{"compound": "In₂Al₄P₃Bi₃", "space_group": "P3m1, No. 156", "method": "MACE-MPA-0 (machine-learned potential)", "remark": "doubtful: it relaxed to a cell whose proportions differ from the given one's by over 8%; without LO-TO splitting", "maximum zone-center phonon frequency (no LO-TO splitting) [1/cm]": 409}
{"compound": "HfZr₂S₂Se₄", "space_group": "P3m1, No. 156", "system": "+1.5% (0001) biaxial strain, out-of-plane dimension fixed", "method": "rVV10", "remark": "without LO-TO splitting", "maximum zone-center phonon frequency (no LO-TO splitting) [1/cm]": 292}
{"compound": "CaScPt₂Al", "space_group": "I-4m2, No. 119", "method": "PET-OMAD-S (machine-learned potential)", "remark": "without LO-TO splitting", "maximum zone-center phonon frequency (no LO-TO splitting) [1/cm]": 321}
{"compound": "CaCu2SiS4", "space_group": "I-42m", "system": "+1.6% uniaxial strain along [100]", "method": "optPBE-vdW", "remark": "without LO-TO splitting", "maximum zone-center phonon frequency (no LO-TO splitting) [1/cm]": 489}
{"compound": "sodium zinc antimonide", "space_group": "P6₃mc, No. 186", "method": "PET-OMat-S (machine-learned potential)", "remark": "without LO-TO splitting", "maximum zone-center phonon frequency (no LO-TO splitting) [1/cm]": 181}
{"compound": "CuAl₃Sb₂Te₂", "space_group": "P-4m2, No. 115", "method": "r²SCAN", "remark": "without LO-TO splitting", "maximum zone-center phonon frequency (no LO-TO splitting) [1/cm]": 349}
{"compound": "Sc₄P₃Se", "space_group": "I4/mmm, No. 139", "method": "GGA-PBEsol", "remark": "without LO-TO splitting", "maximum zone-center phonon frequency (no LO-TO splitting) [1/cm]": 357}
{"compound": "Rb₂MgSiO₄", "space_group": "I-42m, No. 121", "method": "r²SCAN", "remark": "without LO-TO splitting", "maximum zone-center phonon frequency (no LO-TO splitting) [1/cm]": 872}
{"compound": "MgCdZn₅Te₇", "space_group": "R3m, No. 160", "method": "r²SCAN", "remark": "without LO-TO splitting", "maximum zone-center phonon frequency (no LO-TO splitting) [1/cm]": 288}
{"compound": "purple plague (AuAl2)", "space_group": "Fm-3m", "system": "-1.5% biaxial strain in the (111) plane, other dimensions held", "method": "r²SCAN", "remark": "without LO-TO splitting", "maximum zone-center phonon frequency (no LO-TO splitting) [1/cm]": 281}
{"compound": "MgHf₂Au₃", "space_group": "P4/mmm, No. 123", "method": "r²SCAN", "remark": "without LO-TO splitting", "maximum zone-center phonon frequency (no LO-TO splitting) [1/cm]": 229}
{"compound": "NiAs-type baria", "method": "r²SCAN", "remark": "without LO-TO splitting", "maximum zone-center phonon frequency (no LO-TO splitting) [1/cm]": 432, "lab value": "BaO (Fm-3m): highest zone-centre phonon = 146 cm⁻¹ (infrared TO mode)"}